First-principles data

Q: What does DFT (LDA) give for orthorhombic WMoO₆ (Cmcm, orthorhombic) (-4.5% biaxial (001) strain at constant perpendicular cell length)?
A: The calculated smallest direct gap is 0.262 eV.

Q: What does DFT-PBE give for tetragonal SrHfSb₂Se₂ (P4mm, tetragonal)?
A: The formation energy is -0.97 eV/atom.

Q: What does SCAN give for a two-dimensional crystal of BiSbS₃ (remark: doubtful)?
A: The electron affinity is 5.19 eV.

Q: What does DFT (LDA) give for a two-dimensional crystal of CrGeTe₃?
A: The calculated band gap is 0.20 eV.

Q: What does DFT-PBE give for hexagonal LuIn₂Bi₂As (P6̄m2, hexagonal) (1 GPa)?
A: The calculated band gap is 0.00 eV.

Measurements on AlAsO4 (P3121) find a formation enthalpy of -1431.1 kJ/mol (298.15 K).
Q: What does MACE-MPA-0+D3(BJ) (machine-learned potential) give for trigonal AlAsO₄ (P3₁21, trigonal)?
A: The formation energy is -2.16 eV/atom.

Q: What does PBE+U give for NiSnNb2O8 (C2/m) (-1% biaxial strain in the (001) plane)?
A: The hole mass (harmonic mean over directions) is 1.458 m_e and the largest spin moment on one atom is 1.743 μB.

Task: estimate the DFT-PBE result for hexagonal W₂TaN₃ (P6̄m2, hexagonal).
Answer: volume 10.6 Å³/atom

Task: estimate the DFT (LDA) result for rhombohedral NaVS₂ (R3m, rhombohedral).
Answer: magnetic moment 0.50 μB/atom

Q: What does DFT-PBE give for rhombohedral Na₃CuI₄ (R3̄m, rhombohedral)?
A: The density is 4.224 g/cm³, the mean distance to the nearest neighbour is 3.123 Å, the lattice constant a is 4.429 Å, the lattice constant c is 44.45 Å and the mean distance from the Na site to its 6 nearest neighbours is 3.224 Å.

Q: What does DFT-PBE give for a two-dimensional crystal of Bi₃AsSe₆ (uniaxial strain of +4.8% parallel to the shortest primitive vector) (remark: doubtful)?
A: The ionization potential is 5.91 eV.

Task: estimate the optB88-vdW result for trigonal Sn₂Si₆C₇Ge (P3m1, trigonal) (remark: doubtful: it includes the strain energy of another functional's geometry).
Answer: formation energy 0.27 eV/atom

Q: What does PET-OMat-S (machine-learned potential) give for Mo7CrN8 (Cm) (-1.5% biaxial strain in the (001) plane)?
A: The volume is 9.7 Å³/atom.

Q: What does DFT-PBE give for ZrTaSiGe (Pmmm) (on the lattice of TiTaSiGe)?
A: The density of states within about 0.2 eV of the Fermi level is 0.420 states/eV per atom.

Q: What does TPSS give for monoclinic TiO?
A: The calculated band gap is 0.00 eV.

Task: estimate the SevenNet-l3i5 (machine-learned potential) result for orthorhombic La₂PtAlSn₂ (Imm2, orthorhombic) (+1.6% equibiaxial strain in (001)).
Answer: energy relative to the unstrained cell 2.899 meV/atom and mean in-plane stress, positive in tension 1.038 GPa

Measurements on ZnSiAs2 (I-42d) find a smallest direct gap of 2.13 eV (chalcopyrite, 298 K).
Q: What does PBE+D3(BJ) give for chalcopyrite ZnSiAs2 (I-42d)?
A: The calculated smallest direct gap is 1.129 eV.

Q: What does PET-MAD-S 1.6 (machine-learned potential) give for L12 Ag₃In?
A: The lowest optical phonon at the zone centre (negative if imaginary) is 92.84 cm⁻¹.

Q: What does DFT-PBEsol give for BaGa2 (P4/nmm)?
A: The formation energy is -0.49 eV/atom.

Task: estimate the DFT-PBEsol result for orthorhombic Cd₃F₂Br₂Cl₂ (Fmmm, orthorhombic) (+2% [010] uniaxial strain, lateral dimensions fixed).
Answer: calculated smallest direct gap 2.069 eV

Experimentally, NaCl (Fm-3m) has a volume of 22.19 Å³/atom (diffraction).
Task: estimate the MACE-MPA-0 (machine-learned potential) result for rock-salt NaCl (Fm-3m).
Answer: volume 23.3 Å³/atom

Q: What does r²SCAN+rVV10 give for Cd2SSe (P4/mmm)?
A: The bulk modulus is 80 GPa.

Task: estimate the HSEsol result for monoclinic SnGeSi (Pm, monoclinic) (remark: doubtful: the step to a band edge, which was taken from another method's bands, may not hold here).
Answer: calculated smallest direct gap 0.340 eV

Q: What does DFT-PBEsol give for tetragonal KLaTiO₄ (P4/nmm, tetragonal)?
A: The formation energy is -3.07 eV/atom.